Calculated properties

[PBEsol] Pd3Cu7 in C2/m, -1.2% uniaxial strain along [001]: average volume per atom = 12.3 Å³ per atom
[PBEsol] hexagonal DyCu3B2 in No. 191: average volume per atom = 11.6 Å³ per atom
[r²SCAN] orthorhombic Ca3LaSe4 in No. 65: average volume per atom = 26.8 Å³ per atom
[SevenNet-0 (machine-learned potential)] MoPt3 in I4/mmm: average volume per atom = 15.6 Å³ per atom
[PBEsol] Mg6SnAl in P4/mmm, +1.5% biaxial strain in the (100) plane: average volume per atom = 21.7 Å³ per atom
[PBEsol] YTaN2O in P4mm, at 10 GPa: average volume per atom = 12.5 Å³ per atom
[PET-OMat-S (machine-learned potential)] scheelite-type KTcO4, +0.8% isotropic strain within the (001) plane: average volume per atom = 18.2 Å³ per atom [measured: unstrained KTcO4 (I41/a): volume 16.99 Å³/atom (diffraction)]
[PBEsol] Sr4AuZn3 in Pmm2, -3% biaxial strain in the (001) plane: average volume per atom = 29.0 Å³ per atom
[PET-MAD-S 1.6 (machine-learned potential)] monoclinic Ba2BiTaO6 in No. 12, under uniaxial strain of +2% in the [100] direction: average volume per atom = 15.9 Å³ per atom
[MACE-MPA-0 (machine-learned potential)] YSH in P-6m2: average volume per atom = 15.4 Å³ per atom
[mBEEF] monoclinic Mg2TaN3 in No. 15, under uniaxial strain of +1.5% in the [010] direction: average volume per atom = 12.2 Å³ per atom
[PET-OMat-S (machine-learned potential)] tetragonal InS in No. 139, pressurized to 1 GPa: average volume per atom = 22.5 Å³ per atom [measured: InS (Pnnm) at ambient pressure: volume 23.29 Å³/atom (diffraction)]
[r²SCAN] monoclinic SnTaO3 in No. 5, +0.8% isotropic strain within the (100) plane: average volume per atom = 16.9 Å³ per atom [measured: unstrained SnTaO3 (Pm-3m): volume 11.68 Å³/atom (diffraction)]
[PBEsol] tetragonal Co2B in No. 140, under uniaxial strain of -0.5% in the [110] direction: average volume per atom = 8.4 Å³ per atom [measured: unstrained Co2B (I4/mcm): volume 8.85 Å³/atom (diffraction)]
[r²SCAN] CsCl-type PuTe: average volume per atom = 27.9 Å³ per atom [measured: PuTe (Fm-3m): volume 29.55 Å³/atom (diffraction)]
[r²SCAN] trigonal Ti3NbZn8 in No. 156: average volume per atom = 14.8 Å³ per atom
[PBEsol] tetragonal ScFe2Ga4 in No. 139, pressurized to 8 GPa: average volume per atom = 13.3 Å³ per atom
[r²SCAN] tetragonal MoZn in No. 139, +2% isotropic strain within the (100) plane: average volume per atom = 15.2 Å³ per atom
[PBEsol] tetragonal FeIr4In3 in No. 123: average volume per atom = 15.7 Å³ per atom
[PET-OMat-S (machine-learned potential)] orthorhombic MnCr5 in No. 65: average volume per atom = 11.5 Å³ per atom
[r²SCAN] tetragonal NbRu2RhAl2 in No. 99: average volume per atom = 14.2 Å³ per atom
[PET-OMAD-S (machine-learned potential)] Cs4HClBr2 in P2/m: average volume per atom = 41.5 Å³ per atom
[MACE-MPA-0 (machine-learned potential)] orthorhombic CoGe2 in No. 64: average volume per atom = 14.6 Å³ per atom
[PET-OMAD-S (machine-learned potential)] hexagonal Ta4ZnSnC2 in No. 187: average volume per atom = 14.6 Å³ per atom
[MACE-MPA-0+D3(BJ) (machine-learned potential)] monoclinic Mg2CdZnO4 in No. 6: average volume per atom = 13.0 Å³ per atom
[rev-vdW-DF2] tetragonal MnFeSe2 in No. 115, under uniaxial strain of -1.5% in the [001] direction: average volume per atom = 17.9 Å³ per atom
[EAM (force field)] Ta2W3 in R-3m, -3% uniaxial strain along [0001]: average volume per atom = 16.4 Å³ per atom
[r2SCAN+rVV10] orthorhombic CoGaAl2 in No. 63, -3% isotropic strain within the (010) plane: average volume per atom = 13.2 Å³ per atom
[rVV10] C9H7As3 in P-1, at 2 GPa: average volume per atom = 11.8 Å³ per atom
[MACE-MPA-0+D3(BJ) (machine-learned potential)] monoclinic ScSb3Se4TeS in No. 6: average volume per atom = 26.5 Å³ per atom
[PBEsol] β-USi2 in No. 191, +3% isotropic strain within the (10-10) plane: average volume per atom = 17.9 Å³ per atom [measured: unstrained USi2 (P6/mmm): volume 20.08 Å³/atom (diffraction)]
[PBEsol] tetragonal Sr2Pt4SnGeSi2 in No. 115, pressurized to 8 GPa: average volume per atom = 18.3 Å³ per atom